Compound  Space group  System  lab value  Functional  Calculated smallest direct gap [eV]
ZnCdBi₄Se₈  C2  -  -  HSE06@PBE  0.803
GeSi₃O₈  C2/m  -0.5% biaxial strain in the (100) plane  -  LDA  3.563
wurtzite InAs  P6₃mc  -0.5% biaxial strain in the (0001) plane  InAs (wurtzite, P63mc): band gap 0.48 eV (nanostructure, 10 K, polarized photocurrent spectroscopy)  r2SCAN  0.152
Cs₂HgTe₂  Pbam  on the lattice of Cs2HgSe2  -  r2SCAN  2.107
BaSrZr2O6  P4/mmm  -  -  PBE  3.540
argutite (GeO₂)  -  +1.2% biaxial strain in the (001) plane  unstrained GeO2 (rutile, P42/mnm): band gap 4.68 eV (10 K, optical absorption)  HSE06@PBE  3.300
MoSSe  P3m1  -  -  PBE+rVV10L  0.933
Mg2Zn5O7  R3m  -  -  mBJ  2.755